We ran rev-vdW-DF2 on GeAs2CSe5 in P3m1 and found that its atomic volume is 20.6 A^3/atom.
When CrBr₂ in C2/m (P = 3 GPa) is calculated with rVV10 (remark: not the ground state), the atomic volume is 24.4 A^3/atom.
We ran WC on tetragonal WSi₂ and found that its atomic volume is 13.5 A^3/atom. Experiment gives it a volume of 13.48 Å³/atom (diffraction).
When Mg₃PAs in Pmm2 (+3% equibiaxial strain in (010)) is calculated with PBEsol, the atomic volume is 23.8 A^3/atom.
When NiPb₃P₄ in I4̄2m (+2% equibiaxial strain in (100)) is calculated with MACE-MPA-0 (machine-learned potential), the atomic volume is 26.2 A^3/atom.
When Co₃NiSi₈ in Pmmm (+4.5% uniaxial strain parallel to [100]) is calculated with PBE, the atomic volume is 13.2 A^3/atom.
We ran PBEsol on Fe₄Co₃Pt in Cmmm and found that its atomic volume is 11.7 A^3/atom.
When ZnCdSnO₃ in P4mm is calculated with r2SCAN+rVV10, the atomic volume is 15.5 A^3/atom.
When PbVO₂S in P4/mmm (P = 9 GPa) is calculated with MACE-MPA-0 (machine-learned potential), the atomic volume is 14.8 A^3/atom.
When TiTaWN3 in Pm (at 1.5 GPa) is calculated with r2SCAN, the atomic volume is 10.2 A^3/atom.
When Zr₃VO₈ in Pm3̄m (P = 8 GPa) is calculated with MACE-MPA-0 (machine-learned potential), the atomic volume is 10.6 A^3/atom.
When CsLiSnN2 in P-4m2 is calculated with PBEsol, the atomic volume is 19.0 A^3/atom.
We ran r2SCAN on Sr2TiHfO6 in P4/mmm and found that its atomic volume is 12.9 A^3/atom.
We ran vdW-DF-cx on C15 CaNi2 in Fd-3m and found that its atomic volume is 14.7 A^3/atom.
When Sr2TiN2Cl2 in I4/mmm is calculated with PBEsol, the atomic volume is 17.8 A^3/atom.
When GdPd4As6 in C2/c is calculated with PBE+U, the atomic volume is 20.0 A^3/atom.
We ran PBE on Ge₈S₃Se₂Te₃ in C2/m and found that its atomic volume is 23.6 A^3/atom.
When Al₆PAs₂Sb₃ in P3m1 is calculated with PBEsol, the atomic volume is 25.5 A^3/atom.
We ran rVV10 on LiHgB₂C₂ in P3̄m1 and found that its atomic volume is 10.8 A^3/atom.
We ran PBEsol on ScCu₂InO₄ in C2/m (+1% equibiaxial strain in (010)) and found that its atomic volume is 13.3 A^3/atom.
When Hf₅NbN₆ in C2/m (-0.75% equibiaxial strain in (001)) is calculated with PBE, the atomic volume is 11.4 A^3/atom.
We ran LDA on Ge₂N₂O in Cmc2₁ and found that its atomic volume is 13.4 A^3/atom. As measured, it has a volume of 13.68 Å³/atom (diffraction).
When Tl₂SnTe₃ in C2/m (-2.4% equibiaxial strain in (001)) is calculated with rev-vdW-DF2, the atomic volume is 34.5 A^3/atom.
We ran revPBE on GeSiO4 in Cmmm and found that its atomic volume is 9.0 A^3/atom.